We ran HSE06 hybrid DFT on AlHf₂ in P6₃/mmc (remark: without LO-TO splitting) and found that its ω_max(Γ) is 306 1/cm.
We ran HSEsol on wurtzite cadmium telluride in P6₃mc and found that its cell volume per atom is 34.0 Å^3/atom. As measured, CdTe (F-43m) has a volume of 34.01 Å³/atom (diffraction).
When ordered Ba₀.₇₅Ca₀.₂₅Se in Cmmm is calculated with PET-OMat-S+D3(BJ) (machine-learned potential), the E_f is -2.03 eV per atom.
We ran PET-OMAD-S (machine-learned potential) on AlO₆ScSr₂ in Fm3̄m and found that its bulk modulus B_0 is 146 GPa.
We ran MS0 on BaGe₂Ni₂O₇ in I4/mmm (remark: not the ground state) and found that its net spin moment is 0.33 μ_B/atom.
When Ge₄Ir₃Pt in P4/mmm is calculated with LAK, the electronic DOS in a window of about ±0.2 eV centered on the Fermi energy is 0.571 states/eV per atom.
When BIn₃N₅Sc in R3m is calculated with r2SCAN meta-GGA, the min. optical phonon freq. at Γ (imag. as negative) is -330.9 1/cm.
We ran DFT (PBEsol) on Ba2MgMoO6 in Fm-3m and found that its E_f is -2.74 eV per atom.
When CdNiC2O6 in R-3 (+1% biaxial strain in the (0001) plane) is calculated with SevenNet-0 (machine-learned potential) (remark: without LO-TO splitting), the ω_max(Γ) is 1343 1/cm.
We ran r2SCAN meta-GGA on Al₂InN₃ in P3m1 ((101̄0) biaxial strain, ε = +1.5%) (remark: doubtful) and found that its static relative permittivity is 9.8.
We ran r2SCAN meta-GGA on Pb3SSe2 in P-3m1 and found that its min. optical phonon freq. at Γ (imag. as negative) is 29.23 1/cm.
We ran r²SCAN+D3(BJ) on Sr3Ca3GeO8 in C2/m (-3% biaxial strain in the (001) plane) and found that its cell volume per atom is 14.5 Å^3/atom.
We ran PET-MAD-S 1.6+D3(BJ) (machine-learned potential) on CdHgMgS₃ in Cm and found that its Hill shear modulus is 15.30 GPa, its Young's modulus (Voigt–Reuss–Hill average) is 42.31 GPa, its isotropic Poisson ratio (VRH) is 0.382, its polycrystalline longitudinal sound velocity is 4.032 km/s, its shear sound speed (polycrystalline) is 1.760 km/s and its Debye temperature Θ_D from the average sound velocity is 204.3 K.
When BrCsF₂ in P6₃/mmc is calculated with r²SCAN+D3(BJ) (remark: without LO-TO splitting), the ω_max(Γ) is 498 1/cm.
We ran DFT (PBEsol) on Ag₃Al₂GaSe₆ in C2 and found that its polycrystalline longitudinal sound velocity is 4.021 km/s, its shear sound speed (polycrystalline) is 1.843 km/s and its Debye temperature Θ_D from the average sound velocity is 214.0 K.
We ran r2SCAN meta-GGA on ordered Fe₃Al₀.₅Ga₀.₅Si₂ in I4/mmm (remark: without LO-TO splitting) and found that its ω_max(Γ) is 454 1/cm.
We ran r²SCAN+D3(BJ)-ATM on BaSrS2O8 in P-3m1 and found that its conduction-band effective mass is 0.68 m₀.
We ran r2SCAN meta-GGA on Mg₅Pd₃ScZn₃ in Imm2 and found that its min. optical phonon freq. at Γ (imag. as negative) is 24.19 1/cm.
When AlCdInSc in Pmmm is calculated with DFT (PBEsol), the E_f is -0.36 eV per atom.
When Gd3RbK2S6 in C2/m is calculated with DFT-LDA, the theoretical bandgap is 1.57 eV.
When MnP-type palladium monosilicide ((100) biaxial strain, ε = -3.6%) is calculated with HSE06 hybrid DFT (remark: without LO-TO splitting), the ω_max(Γ) is 406 1/cm.
We ran MS-B86bl on Ag₂Cu₃Sr in Imm2 and found that its electronic DOS in a window of about ±0.4 eV centered on the Fermi energy is 0.397 states/eV per atom and its ΔH_mix relative to SrAg₅ (F4̄3m) and SrCu₅ (F4̄3m) is 51.14 meV per atom.
We ran r2SCAN meta-GGA on Cu₂MgSi₂Sr in P3̄m1 and found that its electron-phonon resistivity at 300 K is 18.1 μΩ-cm.
When ordered In₀.₄Al₀.₆N in R3m ((0001) biaxial strain, ε = -1%) is calculated with DD-RSH-CAM, the theoretical bandgap is 2.48 eV.